DFT-PBEsol gives Hf3Sn3N8 [R-3m, #166] ((11-20)-plane biaxial strain: -1%) an a of 6.358 Å, a c of 15.42 Å, a mass per unit volume of 9.186 g/cc, an average nearest-neighbor distance ⟨d_NN⟩ of 2.102 Å, a shortest Hf nearest-neighbour distance of 2.160 Å and a distance from Hf to its farthest first-shell neighbor of 2.172 Å.
Measurements on Co3S4 (Fd-3m) find a volume of 14.91 Å³/atom (diffraction). SevenNet-l3i5 (machine-learned potential) gives Co3S4 [Fd-3m] a volume of 14.3 A^3/atom.
PET-OMat-S (machine-learned potential) predicts that θ-TaN [P-6m2] (+1.2% uniaxial strain along [0001]) (remark: without LO-TO splitting) has a highest optical phonon frequency at Γ of 513 cm^-1.
DFT-PBE predicts that Ag5CuSn2 [Pm, #6] (uniaxially strained by +0.5% along [100]) has a mean density of states in a window of roughly ±0.2 eV centred on E_F of 0.262 states/eV per atom.
DFT (r2SCAN) predicts that CdZnO2 [Cm, #8] (50% unlike-species pairs, Cm ordering) has a volume of 14.1 A^3/atom.
DFT-PBEsol predicts that NbCoCu [Imma, #74] ((001)-plane biaxial strain: +0.8%) has a volume of 12.9 A^3/atom.
DFT-PBEsol gives Ni5Al3 [Cmmm, #65] ((001)-plane biaxial strain: -1%) a volume of 11.2 A^3/atom.
PET-OMat-S (machine-learned potential) predicts that Pb3SnRu2O9 [P4/mmm, #123] ((001)-plane biaxial strain: +1.5%) has a strain energy E_s of 4.172 meV per atom and an average in-plane normal stress (+ tensile, − compressive) of 3.278 GPa.
DFT (r2SCAN) gives SnHfSi2O8 [Cm, #8] a formation enthalpy of -2.75 eV atom⁻¹.
DFT-PBE predicts that CuAu-ordered GaAlN2 [P-4m2] (+1.5% uniaxial strain along [001]) has a volume of 11.3 A^3/atom.
PBE0@PBE gives GaAl2BN4 [I-42m] a calculated E_gap of 4.97 eV.
DFT (r2SCAN) gives PdPt3SiGe3 [Pm] (-1% biaxial strain in the (001) plane) an a of 5.679 Å, a cell parameter along the b axis of 3.622 Å, a c of 6.185 Å, a mass per unit volume of 12.24 g/cc, an average nearest-neighbor distance ⟨d_NN⟩ of 2.461 Å and a shortest Ge nearest-neighbour distance of 2.471 Å.
PBE+U predicts that Ba3Sr2Mn5O14 [P-3m1, #164] has a volume of 14.3 A^3/atom.
TPSS gives GeSi2C2Sn [Imm2, #44] ((010)-plane biaxial strain: -0.75%) a mean density of states in a window of roughly ±0.2 eV centred on E_F of 0.244 states/eV per atom.
PET-OMat-S (machine-learned potential) gives MoAg [Cmmm, #65] a volume of 16.4 A^3/atom.
DFT (LDA) predicts that In2CS [P3m1, #156] (remark: doubtful) has a second-order elastic constant C44 of 20.18 GPa, a ν_VRH of 0.320, a polycrystalline longitudinal elastic wave velocity v_l of 4.689 km/s, an aggregate shear-wave velocity V_S of 2.413 km/s and a θ_D^el of 296.2 K.
LAK predicts that Y6ScAlN8 [P2/m, #10] (remark: doubtful: it includes the strain energy of another functional's geometry) has a formation enthalpy of -1.71 eV atom⁻¹.
Measurements on HfN (Fm-3m) find a bulk modulus of 260 GPa. DFT-PBE gives HfN [P63/mmc, #194] a bulk modulus B_0 of 263 GPa.
DFT-PBE predicts that Sc2InAlO6 [R3] has a formation enthalpy of -2.84 eV atom⁻¹.
DFT (LDA) predicts that Cu2ScGaO4 [Imm2, #44] has a conduction-band effective mass of 0.61 m_0.
MACE-MPA-0 (machine-learned potential) gives WC-type NbN ((0001) biaxial strain, ε_∥ = +3%, ε_⊥ = 0) a strain energy E_s of 52.32 meV per atom and an average in-plane normal stress (+ tensile, − compressive) of 23.59 GPa.
GFN1-xTB (tight binding) predicts that Bi3SbSe6 [R-3m, #166] has a volume of 26.0 A^3/atom.
In experiments on MgS (Fm-3m), the highest zone-centre phonon is 240 cm⁻¹ (infrared spectroscopy). DFT-PBE gives MgS [P3m1, #156] (remark: without LO-TO splitting) a highest optical phonon frequency at Γ of 408 cm^-1.
MACE-MPA-0 (machine-learned potential) predicts that CsInS2 [I4/mcm, #140] has a volume of 32.1 A^3/atom.